First-principles data

We ran DFT (r2SCAN) on AsGeV6 (space group Pm-3) and found that its heat of formation is -0.5 eV/atom. We ran WC on Ga3NPSb (space group P3m1) (remark: doubtful: it includes the strain energy of another functional's geometry) and found that its heat of formation is 0.0 eV/atom. When Co4Ga3Hf (space group Im-3m) is calculated with DFT (PBEsol), the heat of formation is -0.4 eV/atom. When MoP4Ta2Zr (space group P3m1) is calculated with DFT (PBEsol), the heat of formation is -1.0 eV/atom. We ran RPA@r2SCAN on AuMgTiZn (space group F-43m) and found that its heat of formation is -0.3 eV/atom. We ran LAK on Ge3RuSiW (space group Amm2) and found that its heat of formation is 0.2 eV/atom. We ran DFT (PBEsol) on GeP2Sr (space group I-42d) and found that its heat of formation is -0.6 eV/atom. We ran DFT (r2SCAN) on Ag3AsNa3Sb (space group R3m) and found that its heat of formation is -0.3 eV/atom. When TiV2MoO6 (space group R3) is calculated with MS-B86bl (remark: doubtful: it includes the strain energy of another functional's geometry), the heat of formation is -2.2 eV/atom. When B4GaInN6 (space group Cm) is calculated with PET-OMat-S (machine-learned potential), the heat of formation is -0.6 eV/atom. When wurtzite BP is calculated with DFT (r2SCAN), the heat of formation is -0.5 eV/atom. Experiment gives BP (F-43m) a formation enthalpy of -0.598 eV per atom (give or take 0.024, from β-rhombohedral boron and white phosphorus, at 298 K, by fluorine combustion calorimetry). When Ge3Si6C (space group R3m) is calculated with r2SCAN+SOC, the heat of formation is 0.2 eV/atom. We ran PET-OMat-S (machine-learned potential) on C2SiSn (space group Cm) and found that its heat of formation is 0.6 eV/atom. When AuCV2 (space group R3m) is calculated with DFT (LDA), the heat of formation is -0.4 eV/atom. When δ-H2Y is calculated with SevenNet-l3i5 (machine-learned potential), the heat of formation is -0.7 eV/atom. In the lab, it shows a formation enthalpy of -54 kcal/mol (298.15 K). When YAl2GaN4 (space group Pm) is calculated with DFT (PBEsol), the heat of formation is -1.1 eV/atom.